Calculated properties

With PBEsol, we obtain for UPtIn (P-62m) (+4.5% biaxial strain in the (10-10) plane) a volume of 21.7 Å³ per atom.
With PBEsol, we obtain for Al4MoLa (Pmma, orthorhombic) a volume of 19.4 Å³ per atom.
With PBEsol, we obtain for MgCa3 (Cmcm, orthorhombic) a volume of 36.3 Å³ per atom.
With PBEsol, we obtain for Mo4Co2NiRu (Pmm2) a volume of 13.1 Å³ per atom.
With EAM (force field), we obtain for Cu5Ni2Al (C2/m, monoclinic) a volume of 12.1 Å³ per atom.
With PBEsol, we obtain for IrMgF6 (R-3, rhombohedral) a volume of 12.9 Å³ per atom.
With HSE06, we obtain for La4Y2Si3Se3 (C2/m) a volume of 28.1 Å³ per atom.
With MACE-MPA-0 (machine-learned potential), we obtain for NbTaZnSr3O9 (P3m1, trigonal) a volume of 13.4 Å³ per atom.
With MACE-MPA-0 (machine-learned potential), we obtain for Mo7Ni (P2/m) a volume of 15.1 Å³ per atom.
With TM, we obtain for Ba2Al2O5 (P4/mmm) a volume of 13.3 Å³ per atom.
Calculations on Ba3Mg2Cu2Bi4 (P-3m1) (-1% biaxial strain in the (0001) plane) with PBEsol yield a volume of 30.8 Å³ per atom.
Calculations on SnMg4SiO8 (P3m1, trigonal) (+2% uniaxial strain along [1-100]) with r2SCAN yield a volume of 11.3 Å³ per atom.
Calculations on cubic cesium lead bromide (Pm-3m, cubic) (-0.5% uniaxial strain along [110]) with SCAN yield a volume of 41.4 Å³ per atom. In the lab, unstrained CsPbBr3 (Pm-3m) shows a volume of 40.45 Å³/atom (diffraction).
With PBEsol, we obtain for YScSe3 (P21/m, monoclinic) a volume of 25.7 Å³ per atom.
With PBEsol, we obtain for ordered Sn0.2Si0.8 (Imm2, orthorhombic) a volume of 22.5 Å³ per atom.
With r2SCAN, we obtain for AgMn2Hf3 (P4/mmm, tetragonal) (at 5 GPa) a volume of 16.4 Å³ per atom.
Calculations on Pb4Pd7NiHf4 (P-43m, cubic) with r2SCAN+rVV10 yield a volume of 17.8 Å³ per atom.
With PET-MAD-S 1.6 (machine-learned potential), we obtain for CsSiH (P21/m, monoclinic) a volume of 27.1 Å³ per atom.
Calculations on USbTe (I4/mmm, tetragonal) with PET-OMat-S (machine-learned potential) yield a volume of 28.2 Å³ per atom. In the lab, USbTe (P4/nmm) shows a volume of 28.15 Å³/atom (diffraction).
Calculations on AuSbSe (C2/m, monoclinic) (at 2 GPa) with PBEsol yield a volume of 23.8 Å³ per atom.
Calculations on GaCd2LiSe3S (Cm, monoclinic) (Cm order with 50% unlike pairs) with PBEsol yield a volume of 24.6 Å³ per atom.
With PBEsol, we obtain for AuCsSe2 (P4/mbm, tetragonal) a volume of 31.6 Å³ per atom.
Calculations on AuNi2Pd9 (P4/mmm, tetragonal) with r2SCAN (remark: doubtful) yield a volume of 14.7 Å³ per atom.
Calculations on CoHf2N2 (I4/mmm, tetragonal) with r2SCAN yield a volume of 11.6 Å³ per atom.